Simulation summary

## LaLuTa2N4O2 (Fmm2)
vdW-DF-cx results
remark: doubtful: it includes the strain energy of another functional's geometry
E_form: -2.22 eV/atom

## CuAl2-type Cr2B, +2% isotropic strain within the (001) plane
MACE-MPA-0 (machine-learned potential) results
volume: 9.7 Å³/atom
lab value: unstrained Cr2B (I4/mcm): volume 9.67 Å³/atom (diffraction)

## trigonal Ga2SSe2 (P-3m1, No. 164)
r²SCAN+rVV10 results
stiffness matrix element C11: 77.51 GPa
stiffness matrix element C12: 97.42 GPa
stiffness matrix element C13: 10.88 GPa
stiffness matrix element C33: 35.19 GPa
stiffness matrix element C44: 2.25 GPa

## tetragonal Tl2SbBi (P-4m2, No. 115)
PET-OMAD-S (machine-learned potential) results
remark: without LO-TO splitting
top zone-centre optical mode: 137 cm^-1